Q: What does CAM-B3LYP give for ordered Mg0.25Cd0.25Zn0.5Se (space group No. 121)?
A: The average volume per atom is 25.3 A^3/atom.

Task: estimate the optPBE-vdW result for Nb5Pd (space group No. 65) ((010) in-plane biaxial strain of -1%).
Answer: average volume per atom 17.5 A^3/atom

In experiments on MgGeO3 (C2/c), the volume is 10.88 Å³/atom (293 K, diffraction).
Task: estimate the MACE-MPA-0 (machine-learned potential) result for perovskite MgGeO3 (space group No. 62).
Answer: average volume per atom 9.5 A^3/atom

Q: What does DFT-LDA give for Hg3PtSn8 (space group No. 221)?
A: The average volume per atom is 25.9 A^3/atom.

Q: What does MS0 give for ZnLaNi2As2 (space group No. 164)?
A: The average volume per atom is 16.4 A^3/atom.

Task: estimate the r2SCAN+D4 result for NaCl-type BaO ((001) in-plane biaxial strain of -2.4%).
Answer: average volume per atom 20.5 A^3/atom

Task: estimate the r2SCAN+SOC result for V6Pd2CuAu (space group No. 38).
Answer: average volume per atom 13.8 A^3/atom

Q: What does EAM (force field) give for β1-Cu3Al (space group No. 225)?
A: The average volume per atom is 13.2 A^3/atom.

Q: What does LAK give for Ti2MoCu (space group No. 225)?
A: The average volume per atom is 15.6 A^3/atom.

Q: What does EAM (force field) give for Mg4Cu3AgAl4 (space group No. 10)?
A: The average volume per atom is 17.3 A^3/atom.

Q: What does DFT-LDA give for MoRhPt (space group No. 107)?
A: The average volume per atom is 14.3 A^3/atom.

Task: estimate the r2SCAN+SOC result for HfTaN (space group P4/nmm).
Answer: average volume per atom 14.1 A^3/atom

Q: What does MS2 give for ordered CaS0.5Se0.5 (space group No. 123)?
A: The average volume per atom is 24.4 A^3/atom.

Q: What does TPSS give for ordered Ta0.5Nb0.5Au (space group No. 123)?
A: The average volume per atom is 17.3 A^3/atom.

Q: What does SCAN+rVV10 give for Cu2CdGeS2Se2 (space group No. 42) ((001) in-plane biaxial strain of -2.4%)?
A: The average volume per atom is 20.7 A^3/atom.

Task: estimate the HSE result for Mg2PtAl (space group No. 194).
Answer: average volume per atom 17.7 A^3/atom

Task: estimate the rev-vdW-DF2 result for Hf2ZnN (space group No. 194) (at a pressure of 4.5 GPa).
Answer: average volume per atom 15.1 A^3/atom

Measurements on unstrained RuSn2 (I4/mcm) find a volume of 19.37 Å³/atom (diffraction).
Q: What does optB88-vdW give for RuSn2 (space group No. 140) ((110) in-plane biaxial strain of -2%)?
A: The average volume per atom is 20.4 A^3/atom.

Task: estimate the GGA-PBEsol result for Fe2AlSi (space group No. 123).
Answer: average volume per atom 10.8 A^3/atom

Q: What does GGA-PBEsol give for Co2AlSi (space group No. 225) ((110) in-plane biaxial strain of -0.8%)?
A: The average volume per atom is 10.6 A^3/atom.

Task: estimate the MACE-MPA-0 (machine-learned potential) result for Y4AgZn (space group No. 123).
Answer: average volume per atom 27.1 A^3/atom

Task: estimate the r²SCAN result for ordered LiGaSe0.5S0.5Te (space group No. 1).
Answer: average volume per atom 25.6 A^3/atom

Task: estimate the LAK result for Sr3MgO (space group No. 221).
Answer: average volume per atom 30.5 A^3/atom

In the lab, unstrained Ga2Se3 (Cc) shows a volume of 24.56 Å³/atom (diffraction).
Task: estimate the PBEsol+D3 result for β-Ga2Se3 ((010) in-plane biaxial strain of +3%).
Answer: average volume per atom 25.1 A^3/atom